Calculated properties

Calculations on CdPbSe2 [P-4m2] with HSE06@PBE yield a theoretical smallest direct gap of 1.615 eV.
Calculations on LuNi₂Si₂ [No. 139] (-1% biaxial strain in the (001) plane) with PET-MAD-S 1.6 (machine-learned potential) yield a volume of 14.1 Å³/atom.
Calculations on Ge₃Si₇ [No. 44] with revTPSS yield a hole mass (harmonic mean over directions) of 0.186 m_e.
With LDA, we obtain for Ga₃AlO₆ [No. 146] a formation energy of -2.44 eV/atom.
As measured, Co (Fm-3m) has a volume of 11.13 Å³/atom (291 K, diffraction). With PBE, we obtain for face-centered cubic cobalt metal a volume of 10.8 Å³/atom.
With SevenNet-l3i5 (machine-learned potential), we obtain for LiRuPb₂ [No. 225] (remark: without LO-TO splitting) a highest zone-center phonon frequency of 231 cm-1.
With SevenNet-l3i5 (machine-learned potential), we obtain for LaScSe₃ [No. 156] (remark: doubtful: it relaxed to a cell whose proportions differ from the given one's by over 8%; without LO-TO splitting) a highest zone-center phonon frequency of 197 cm-1.
With SevenNet-l3i5+D3(BJ) (machine-learned potential), we obtain for Cs₂CdZnO₃ [No. 7] (+3% biaxial strain in the (100) plane) an energy relative to the unstrained cell of 10.44 meV/atom and a mean in-plane stress, positive in tension of 2.776 GPa.
With LDA, we obtain for B₂NP [No. 187] (at 2 GPa) a mean electron effective mass of 0.10 m_e.
Calculations on MgZnSSe [No. 160] with PBEsol yield a hole mass (harmonic mean over directions) of 0.319 m_e.
Calculations on a 2D sheet of Nb₂S₃Se with LDA (remark: doubtful) yield a work function of 6.08 eV.
Calculations on MnTi₂SnO₆ [No. 146] (+0.5% biaxial strain in the (0001) plane) with PBEsol yield a lattice constant a of 5.263 Å, a lattice constant c of 14.56 Å, a density of 5.211 g/cm³, a mean distance to the nearest neighbour of 1.963 Å, a shortest distance from Sn to its first shell of neighbours of 2.367 Å and a longest distance from Sn to its first shell of neighbours of 2.491 Å.
Calculations on VReS₄ [No. 164] (+1% biaxial strain in the (0001) plane) with PBE+D3(BJ) yield a lattice constant a of 3.165 Å, a lattice constant c of 23.00 Å, a density of 6.081 g/cm³, a mean distance to the nearest neighbour of 2.367 Å, a shortest distance from Re to its first shell of neighbours of 2.387 Å and a longest distance from Re to its first shell of neighbours of 2.407 Å.
Calculations on GaAlAs₂ [No. 115] (-4.5% biaxial strain in the (001) plane) with PBEsol yield a strain normal to the (001) plane of 4.170 %.
With r2SCAN, we obtain for MoPt₂Si₃ [No. 26] (+3% uniaxial strain along [100], other dimensions held) a mean distance to the nearest neighbour of 2.452 Å, a shortest distance from Si to its first shell of neighbours of 2.395 Å and a longest distance from Si to its first shell of neighbours of 2.780 Å.
Calculations on MgHg4S5 [I-4m2] with B3LYP yield a theoretical band gap of 1.23 eV.
With WC, we obtain for rock-salt TiN [Fm-3m] (+1.8% shear strain between [110] and [001]) a density of states within about 0.2 eV of the Fermi level of 0.405 states/eV per atom, a mean Fermi velocity of 7.249 10⁵ m/s, an energy relative to the unstrained cell of 1.512 meV/atom and a shear stress of 2.930 GPa.
With r2SCAN+D3(BJ), we obtain for TaReS2Te2 [P3m1] a density of states within about 0.2 eV of the Fermi level of 0.757 states/eV per atom.
Calculations on Cd₂SSe [No. 166] with r2SCAN yield a density of 6.433 g/cm³, a mean distance to the nearest neighbour of 2.772 Å, a lattice constant a of 3.943 Å, a lattice constant c of 19.32 Å and a mean distance from the Cd site to its 6 nearest neighbours of 2.789 Å.
Calculations on KMgYN₂ [No. 115] (at 2 GPa) with revPBE+SOC (remark: doubtful) yield a hole mass (harmonic mean over directions) of 2.687 m_e.
Calculations on α-cristobalite-like carbon dioxide [No. 92] (-3.6% biaxial strain in the (001) plane, other dimensions held) with GW (G0W0 from PBE) yield a theoretical band gap of 9.73 eV.
Calculations on CoCu [P4/nmm] with AM05 yield a net magnetic moment of 0.76 μB/atom.
In the lab, unstrained FePd (P4/mmm) shows an ordered moment of 2.9 μB (for Fe, neutron diffraction). Calculations on iron palladium [No. 166] (-1% biaxial strain in the (10-10) plane) with PBE yield a density of states within about 0.2 eV of the Fermi level of 0.944 states/eV per atom, a mean Fermi velocity of 3.637 10⁵ m/s, a spin polarisation near the Fermi level of -70.85 %, a largest spin moment on one atom of 3.001 μB, an energy relative to the unstrained cell of 2.486 meV/atom and a mean in-plane stress, positive in tension of -2.826 GPa.
Calculations on InGa₂Sb₂As [No. 44] with PBE+D3(BJ) yield a theoretical band gap of 0.00 eV.